Simulation summary

## NbCu$_{3}$ (space group Pm-3m)
HSE results
remark: doubtful
maximum local spin moment: 1.516 μ_B

## Nb4N3 (space group R-3m)
PET-MAD-S 1.6 (machine-learned potential) results
VRH shear modulus G: 72.99 GPa
Hill Young's modulus E$_{H}$: 193.1 GPa
C11: 268.1 GPa
C12: 79.41 GPa
C13: 209.1 GPa
C33: 318.5 GPa

## In$_{2}$TeS (space group Ima2), (001) biaxial strain, ε = -1.2%
rev-vdW-DF2 results
V/N: 29.3 Å³ per atom

## RbAg$_{3}$Br$_{6}$ (space group Cmmm)
PET-MAD-S 1.6 (machine-learned potential) results
ΔE$_{f}$: -0.80 eV per atom

## LaIrGe$_{2}$ (space group Cmcm)
GGA-PBEsol results
lowest zone-center optical phonon frequency (negative if imaginary): 51.04 cm-1

## Mn$_{2}$CrIr$_{2}$CuGa$_{2}$ (space group P-4m2)
MACE-MPA-0 (machine-learned potential) results
ΔE$_{f}$: -0.24 eV per atom

## Cu$_{3}$AgZn$_{2}$Si$_{2}$Se$_{8}$ (space group C2)
PET-OMAD-S (machine-learned potential) results
VRH shear modulus G: 25.83 GPa
Hill Young's modulus E$_{H}$: 68.78 GPa
ν$_{H}$: 0.331
polycrystalline longitudinal sound velocity: 4.348 km/s
transverse sound velocity v$_{t}$ of the polycrystalline aggregate: 2.184 km/s
Debye temperature from elastic constants: 262.6 K

## In7Pb5 (space group Pmm2), +2.25% biaxial strain in the (001) plane, other dimensions held
HISS results
remark: doubtful
strain energy per atom: 7.798 meV per atom

## rutile VO$_{2}$ (space group P4$_{2}$/mnm)
GGA-PBEsol results
compression modulus: 248 GPa
experiment: VO2 (monoclinic M1, P21/c): bulk modulus = 194 GPa (single crystal, 300 K, single-crystal XRD equation of state)

## Sr$_{2}$ScAuO$_{6}$ (space group Fm-3m)
GW (G0W0@r²SCAN) results
calculated bandgap energy: 3.56 eV

## Nb$_{11}$Mo (space group Cmmm)
vdW-DF3-opt2 results
V/N: 17.5 Å³ per atom

## YMgAl$_{4}$ (space group F-43m)
MACE-MPA-0 (machine-learned potential) results
ΔE$_{f}$: -0.25 eV per atom

## Zr$_{3}$NbSe$_{8}$ (space group P-6m2)
r²SCAN+D3(BJ) results
ΔE$_{f}$: -1.29 eV per atom

## SnZn$_{3}$Se$_{4}$ (space group I4/mmm)
GGA-PBEsol results
V/N: 20.3 Å³ per atom

## C5H6IN3O2 (space group P212121), at 1 GPa
MN12-SX results
calculated bandgap energy: 2.51 eV
experiment: C5H6IN3O2 (P212121) at ambient pressure: optical gap = 2.53 eV (UV-Vis transmission cutoff)

## TaPt$_{2}$SSe$_{5}$ (space group P3m1)
HSE results
remark: doubtful: it includes the strain energy of another functional's geometry
ΔE$_{f}$: -0.56 eV per atom